DFT results

r2SCAN+SOC run on L12 Fe3Ga (space group Pm-3m), +2% biaxial strain in the (001) plane, other dimensions held finished: net magnetic moment μ = 1.85 μB/atom
DFT-r2SCAN run on Sc2S3 (scandium(III) sulfide) (space group C2/c) (remark: without LO-TO splitting) finished: highest Γ-point phonon frequency = 360 cm^-1
MACE-MPA-0 (machine-learned potential) run on CuSn4 (space group Ccce) (remark: without LO-TO splitting) finished: highest Γ-point phonon frequency = 136 cm^-1
DFT-HSE06 run on La2PdCu (space group P4/mmm) finished: Debye temperature Θ_D from the average sound velocity = 175.0 K
DFT-PBEsol run on TiNbSiC (space group P-6m2) finished: elastic tensor component C33 = 315.2 GPa, elastic tensor component C44 = 163.3 GPa, polycrystalline Poisson's ratio ν (Hill average) = 0.310, speed of sound (longitudinal, polycrystalline) = 7.394 km s⁻¹, aggregate shear-wave velocity V_S = 3.876 km s⁻¹, Debye temperature Θ_D from the average sound velocity = 547.9 K
DFT-r2SCAN run on Mg2Zn2S3Se (space group Cmm2) finished: highest Γ-point phonon frequency of the simulation cell = 347.0 cm^-1
AM05 run on AgSn (space group Cmcm) finished: density of states within about 0.2 eV of the Fermi energy = 0.378 states/eV per atom, average v_F = 9.958 10⁵ m/s
HISS run on Na2HgSiSe4 (space group I-42m) finished: m_e* = 0.25 m₀
DFT-HSE06 run on Mg3PBr3 (space group Pm), on the lattice of Mg3PCl3 finished: calculated energy band gap = 2.93 eV
DFT (LDA) run on CoNi3In4 (space group Im-3m) (remark: doubtful) finished: formation energy per atom = -0.11 eV/atom
DFT (LDA) run on Na2PdPtP2S8 (space group Fmmm) (remark: doubtful: it includes the strain energy of another functional's geometry) finished: formation energy per atom = -0.63 eV/atom
DFT (LDA) run on TiPdIn (space group Cmcm) finished: net magnetic moment μ = 0.07 μB/atom
DFT-PBEsol run on BaLaAgS3 (space group Cmcm), +3% uniaxial strain along [001], other dimensions held finished: elastic strain energy = 5.862 meV/atom, uniaxial stress (+ tensile, − compressive) = 2.384 GPa
DFT-HSE06 run on Hf3Cu2Zn (space group P4/mmm) finished: density of states within about 0.2 eV of the Fermi energy = 0.425 states/eV per atom, spin polarization ratio near the Fermi energy = -21.76 %, largest local spin magnetic moment μ_spin = 0.497 μ_B
DFT-HSE06 run on Sr3Sc2Cu2O5S2 (space group I4/mmm) finished: cell volume per atom = 15.4 Å^3/atom [experimental value: volume 15.42 Å³/atom (diffraction)]
DSH run on Cs3RbCu2As2 (space group Pm) finished: calculated energy band gap = 2.07 eV
DFT-r2SCAN run on AgTlSe2O8 (space group C2/m) finished: lowest ω_opt(Γ) (< 0 if imaginary) = 36.77 cm^-1
EAM (force field) run on Pd3FeAg2 (space group P4/mmm) (remark: doubtful: it relaxed to a cell whose proportions differ from the given one's by over 8%) finished: lowest ω_opt(Γ) (< 0 if imaginary) = 59.97 cm^-1
MACE-MPA-0 (machine-learned potential) run on AlGeP (space group Cm) finished: cell volume per atom = 21.7 Å^3/atom
B3PW91 run on KLiWO4 (lithium potassium tungstate) (space group I-4) finished: calculated minimum direct band gap = 7.094 eV
PET-OMAD-S (machine-learned potential) run on Y4N2Br3Cl3 (space group Cm) finished: formation energy per atom = -2.13 eV/atom
MACE-MPA-0 (machine-learned potential) run on Li2TlAsO4 (space group I-42m) finished: formation energy per atom = -1.68 eV/atom
r2SCAN+D3(BJ) run on lime (calcium oxide), -1.6% uniaxial strain along [110] finished: lowest ω_opt(Γ) (< 0 if imaginary) = 283.9 cm^-1, mean clamped-ion dielectric constant = 3.534, orientationally averaged refractive index in the long-wavelength limit = 1.880 [experimental value: unstrained CaO (cubic, Fm-3m): refractive index 1.838 (at 589 nm, 298 K); unstrained CaO (rock salt, Fm-3m): electronic permittivity 3.4]
rev-vdW-DF2 run on PtPdCuSn (space group I-4m2) finished: density of states within about 0.2 eV of the Fermi energy = 0.345 states/eV per atom, average v_F = 7.716 10⁵ m/s
PBEsol+SOC run on SrPdSb (space group P63/mmc) finished: density of states within about 0.2 eV of the Fermi energy = 0.818 states/eV per atom
PET-OMAD-S (machine-learned potential) run on Ni6In2N (space group Fm-3m) finished: polycrystalline shear modulus in the Voigt-Reuss-Hill approximation = 46.53 GPa, Hill-averaged Young's modulus = 127.4 GPa, elastic tensor component C11 = 194.9 GPa, elastic tensor component C12 = 146.2 GPa, elastic tensor component C44 = 71.65 GPa, polycrystalline Poisson's ratio ν (Hill average) = 0.369
DFT-PBEsol run on Rb2NaCe3S6 (space group C2/m) finished: cell volume per atom = 27.2 Å^3/atom
r2SCAN+SOC run on AgHg2GaS4 (space group I-42m), +2% biaxial strain in the (001) plane finished: elastic strain energy = 2.801 meV/atom, average in-plane stress (σ_xx + σ_yy)/2 (tensile > 0) = 0.943 GPa
DFT-PBEsol run on ordered Ga0.2Al0.8N (space group R3m), at 2 GPa (remark: without LO-TO splitting) finished: highest Γ-point phonon frequency = 847 cm^-1
DFT-PBEsol run on NaInPbO4 (space group I-4) finished: formation energy per atom = -1.12 eV/atom
RS-DDH run on Mg5ZnO6 (space group P4/mmm), +3% biaxial strain in the (001) plane, other dimensions held finished: calculated energy band gap = 5.40 eV
rVV10 run on trigonal Se (space group P3121) (remark: without LO-TO splitting) finished: highest Γ-point phonon frequency = 193 cm^-1 [experimental value: highest zone-centre phonon 237 cm⁻¹ (trigonal, A1 mode, Raman scattering)]